Computed values

Within HSE06 hybrid DFT, palmierite-type Ba3Nb2O8 (space group R-3m) is found to have a calculated band gap of 6.2 eV.
orthorhombic bismuth magnesium oxide (Bi2MgO5) (space group Pbca) was studied in HSE06 hybrid DFT, where its calculated band gap equals 1.7 eV.
Within HSE06 hybrid DFT, triclinic BeF2 (beryllium fluoride) (space group P-1) is found to have a calculated band gap of 10.4 eV.
Within HSE06 hybrid DFT, tetragonal magnesium cadmium hafnium oxide (MgCdHfO4) (space group P4_122) is found to have a calculated band gap of 4.5 eV.
Within HSE06 hybrid DFT, orthorhombic Ba2Ca2Cl4FH7Sr2 (space group Pmm2) is found to have a calculated band gap of 3.0 eV.
Within HSE06 hybrid DFT, tetragonal lithium bismuth selenide (Li7BiSe2) (space group I4/mmm) is found to have a calculated band gap of 1.0 eV.
tetragonal La2O2Te2Zn (space group P-4m2) was studied in HSEsol, where its calculated band gap equals 2.4 eV.
Within HSE06 hybrid DFT, CaHfO3 (space group R-3) is found to have a calculated band gap of 6.7 eV.
Within HSE06 hybrid DFT, monoclinic In6S7 (hexaindium heptasulfide) (space group P2_1/m) is found to have a calculated band gap of 0.8 eV. When it is measured, the band gap is 0.93 eV (optical band-edge spectroscopy).
monoclinic InLiS3Se7Zn8 (space group P2/m) was studied in HSE06 hybrid DFT, where its calculated band gap equals 2.4 eV.
monoclinic KSH (potassium hydrogen sulfide) (space group P2_1/m) was studied in HSEsol, where its calculated band gap equals 4.4 eV.
Within r2SCAN meta-GGA, Sr3Au4Al4 (space group I-43m) is found to have a calculated band gap of 0.0 eV.
Within HSE06 hybrid DFT, monoclinic Al2GeO5 (space group Cc) is found to have a calculated band gap of 6.0 eV.
cubic Ag4Br3Cl5Zn2 (space group P-43m) was studied in HSE06 hybrid DFT, where its calculated band gap equals 3.0 eV.
tetragonal CdGeIn2N4 (space group P-42m) was studied in HSE06 hybrid DFT, where its calculated band gap equals 0.8 eV.
Within HSE06 hybrid DFT, Hf2SnO5 (space group P21/c) is found to have a calculated band gap of 3.3 eV.